Experiment gives CsCaCl3 (Pm-3m) a bulk modulus of 25.3 GPa (cubic perovskite, 290 K, high-pressure neutron powder diffraction). With GGA-PBEsol, we obtain for cubic cesium calcium chloride a B0 of 27 GPa.
With AM05, we obtain for CaRhCl6 (R-3m, #166) (remark: doubtful: it includes the strain energy of another functional's geometry) a formation energy of -1.10 eV atom⁻¹.
With HISS, we obtain for silicon disulfide (P3221, #154) (at p = 1.5 GPa) a computed Eg^dir of 4.118 eV.
With GGA-PBEsol, we obtain for Ti4AgAl3 (I4/mmm, #139) a formation energy of -0.32 eV atom⁻¹.
With r2SCAN+D4, we obtain for Cs2LaBiS4 (P2/m, #10) an average electronic part of the relative permittivity of 5.493 and a static refractive index n(0) averaged over directions of 2.344.
With PET-OMat-S (machine-learned potential), we obtain for GaAl2P3 (Pmn21, #31) a formation energy of -0.56 eV atom⁻¹.
Calculations on MnCo2Ga3 (P4/mmm, #123) with HSEsol (remark: doubtful: the cell isn't fully relaxed) yield an electronic DOS in a window of about ±0.4 eV centered on the Fermi energy of 0.386 states/eV per atom, a near-EF spin polarization of -33.99 % and a maximum local spin moment of 3.830 μB.
With sX-LDA, we obtain for BaSI (Immm, #71) a computed Eg^dir of 2.807 eV.
Calculations on Na2Li2SnO4 (C2/m, #12) (+3% [100] uniaxial strain) with DFT-LDA yield an atomic volume of 11.8 A^3/atom.
With PET-MAD-S 1.6 (machine-learned potential), we obtain for MgHg2Zn2S5 (R3m, #160) a formation energy of -0.80 eV atom⁻¹.
Calculations on Ni2Bi (Fd-3m, #227) with r²SCAN yield a formation energy of 0.31 eV atom⁻¹.
Calculations on LiLuS2 (R-3m) with r2SCAN+D4 yield a static k value of 16.9.